Compound & Space group & System & Functional & Remark & Result & lab value \\
\hline
ZrPt6Si6 & P6/mmm & - & MACE-MPA-0 (machine-learned potential) & - & volume 16 Å³/atom & - \\
Au₃Ag₃Sn₂ & P-6m2, no. 187 & - & DFT-PBEsol & doubtful & density of states within about 0.2 eV of the Fermi level 0.256 states/eV per atom & - \\
InGa₂Al₃Sb₆ & Pm, no. 6 & - & PET-OMat-S+D3(BJ) (machine-learned potential) & - & lowest optical phonon at the zone centre (negative if imaginary) 34.25 cm⁻¹ & - \\
MgZnGeO₄ & I2₁2₁2₁, no. 24 & - & DFT-PBE & - & longest distance from Mg to its first shell of neighbours 1.986 Å & - \\
GaAl₂N₃ & P3m1, no. 156 & - & GW (G0W0@PBE) & - & theoretical smallest direct gap 3.962 eV & GaAl2N3 (alloy, P63mc): band gap 4.87 eV (film, optical transmittance and reflectance) \\
rock salt lead telluride & - & biaxial ε∥ = -1%, (001) plane & PBE0 & - & theoretical band gap 1.7 eV & unstrained PbTe (Fm-3m): band gap 0.29 eV (powder, diffuse reflectance) \\
AlTaO4 & Cmmm & +3.6% shear strain between [100] and [001] & WC & without LO-TO splitting & highest zone-center phonon frequency 847 cm-1 & - \\
zinc blende silicon carbide & - & uniaxially strained by +3% along [110] & DFT-PBE & - & density 3.106 g/cm³; mean distance to the nearest neighbour 1.898 Å; shortest distance from C to its first shell of neighbours 1.898 Å; longest distance from C to its first shell of neighbours 1.922 Å; mean transverse strain -0.446 % & unstrained SiC (β, F-43m): density 3.2 g/cm³ (powder) \\
Al4SeS3 & Pm & - & PET-MAD-S 1.6 (machine-learned potential) & without LO-TO splitting & highest zone-center phonon frequency 472 cm-1 & - \\
Mo₄SeTe₇ & Pm, no. 6 & biaxially strained by +3% in the (001) plane, cell otherwise fixed & rev-vdW-DF2 & - & mean distance to the nearest neighbour 2.707 Å; shortest distance from Mo to its first shell of neighbours 2.577 Å; longest distance from Mo to its first shell of neighbours 2.771 Å & - \\
CoPd & Pm-3m & - & DFT-PBEsol & doubtful: the cell is unstable against strain in DFT & elastic constant C11 150.6 GPa; elastic constant C12 233.9 GPa; elastic constant C44 127.6 GPa & - \\
CaCuF₄ & I4/mcm, no. 140 & - & DFT-PBEsol & - & net magnetic moment 0.2 μB/atom & - \\